Crystal & Space group & Method & Result & experiment \\
\hline
ottemannite Sn$_{2}$S$_{3}$ & - & vdW-DF3-opt2 & a 8.833 Å; b-axis lattice constant 3.798 Å; cell length c 13.962 Å & a = 8.864, b = 3.747, c = 14.02 Å (diffraction, on the paper's own axes) \\
Heusler Co$_{2}$FeGe & - & revTPSS & a 5.660 Å & a = 5.738 Å (298 K) \\
AuCu3-type LuPd$_{3}$ & - & LAK & a 4.145 Å & a = 4.036 Å (diffraction) \\
monoclinic NaCeP$_{2}$Se$_{6}$ & P2$_{1}$/c & r²SCANh & a 12.430 Å; b-axis lattice constant 7.761 Å; cell length c 11.774 Å; β 112.83 ° & - \\
FeB-type YNi & - & DFT-HSE06 & a 6.914 Å; b-axis lattice constant 4.315 Å; cell length c 5.347 Å & a = 7.156, b = 4.124, c = 5.515 Å (diffraction, on the paper's own axes) \\
TlGaTe2 & I4/mcm & r²SCAN0 & a 8.571 Å; cell length c 6.870 Å & a = 8.429 Å \\
half-Heusler TiNiSn & F-43m & DFT-r2SCAN & a 5.906 Å & a = 5.935 Å (X-ray powder diffraction) \\
orthorhombic CaSnO$_{3}$ & Pnma & revPBE & a 5.783 Å; b-axis lattice constant 8.052 Å; cell length c 5.617 Å & a = 3.93 Å (E2_1 (perovskite type), on the paper's own axes) \\
GdSi & Pnma & vdW-DF3-opt2 & a 7.983 Å; b-axis lattice constant 3.848 Å; cell length c 5.734 Å & a = 7.973, b = 3.858, c = 5.753 Å (diffraction, on the paper's own axes) \\
anti-NiAs-type CrH & - & AM05 & a 2.643 Å; cell length c 4.294 Å & a = 2.719, c = 4.433 Å (powder, 8 K, neutron diffraction) \\
Ta$_{2}$AlC MAX phase & P6$_{3}$/mmc & DFT-PBEsol & a 3.067 Å; cell length c 13.863 Å & a = 3.08 Å (powder, X-ray diffraction) \\
CsCl-type ErAu & - & vdW-DF3-opt2 & a 3.529 Å & a = 3.527 Å (diffraction) \\
Na3WO4Cl & P4/nmm & DFT-r2SCAN & a 7.487 Å; cell length c 5.325 Å & a = 7.518, c = 5.36 Å (293 K, diffraction) \\
cubic Pd$_{2}$ZrIn & Fm$\bar{3}$m & HSE06+D3 & a 6.469 Å & a = 6.536 Å (L2_1 Heusler, polycrystal, powder XRD) \\
B2 ScAl & Pm$\bar{3}$m & SCAN & a 3.361 Å & a = 3.45 Å (CsCl type, 298 K) \\
trigonal Sr$_{3}$Ga$_{3}$TaSi$_{2}$O$_{14}$ & P321 & revPBE+D3 & a 8.338 Å; cell length c 5.104 Å & a = 8.293, c = 5.077 Å (single crystal, single-crystal X-ray diffraction) \\
monoclinic Ca$_{5}$(BO$_{3}$)$_{3}$F & Cm & MS2 & a 8.123 Å; b-axis lattice constant 16.043 Å; cell length c 3.539 Å; β 100.81 ° & a = 8.129, b = 16.051, c = 3.539 Å (diffraction structure determination, on the paper's own axes) \\
cubic Laves phase ZrCo$_{2}$ & - & BEEF-vdW & a 6.950 Å & a = 6.94 Å (MgCu2 type) \\
C14 LaOs$_{2}$ & - & rVV10 & a 5.436 Å; cell length c 9.383 Å & a = 5.419, c = 9.083 Å (MgZn2 type (C14)) \\
zircon-type ScPO4 & I41/amd & SCAN & a 6.582 Å; cell length c 5.780 Å & a = 6.574, c = 5.791 Å (diffraction) \\
rhombohedral In(OH)$_{3}$ & R$\bar{3}$ & DFT-PBEsol & a 11.227 Å; cell length c 6.812 Å & - \\
NaYbP2S6 & P-1 & r²SCAN+D4 & a 6.863 Å; b-axis lattice constant 7.067 Å; cell length c 9.101 Å; α 87.31 °; β 87.73 °; γ 88.43 ° & - \\
cotunnite-type CaH$_{2}$ & Pnma & PBE0 & a 5.896 Å; b-axis lattice constant 3.566 Å; cell length c 6.757 Å & a = 5.925, b = 3.581, c = 6.776 Å (diffraction, on the paper's own axes) \\
ScAlO$_{3}$ perovskite & Pnma & rev-vdW-DF2 & a 5.242 Å; b-axis lattice constant 7.241 Å; cell length c 4.943 Å & a = 5.231, b = 7.2, c = 4.936 Å (293 K, diffraction, on the paper's own axes) \\
orthorhombic CsPbI$_{2}$Br & Pnma & HSEsol & a 8.944 Å; b-axis lattice constant 11.553 Å; cell length c 8.518 Å & - \\
Heusler Ni$_{2}$HfAl & - & revPBE+D3 & a 6.009 Å & a = 6.081 Å (Cu2MnAl type) \\
tetragonal HfAg & P4/nmm & vdW-DF3-opt2 & a 3.412 Å; cell length c 6.564 Å & - \\
Sr3Cu2Sc2O5S2 & I4/mmm & r²SCANh & a 4.063 Å; cell length c 25.924 Å & a = 4.07, c = 26.02 Å (powder X-ray diffraction) \\
orthorhombic Pd$_{2}$Ga & Pnma & DFT-PBE & a 5.581 Å; b-axis lattice constant 4.103 Å; cell length c 7.883 Å & a = 5.483, b = 4.056, c = 7.786 Å (295 K, diffraction, on the paper's own axes) \\
rutile-type MgH$_{2}$ & - & revPBE & a 4.561 Å; cell length c 3.034 Å & a = 4.501, c = 3.01 Å (α, rutile) \\
hcp Sc & P63/mmc & B3LYP & a 3.298 Å; cell length c 5.332 Å & a = 3.31, c = 5.27 Å (293 K) \\
Nb$_{4}$AlC$_{3}$ MAX phase & - & HSEsol & a 3.111 Å; cell length c 24.005 Å & a = 3.123, c = 24.109 Å (413 MAX phase) \\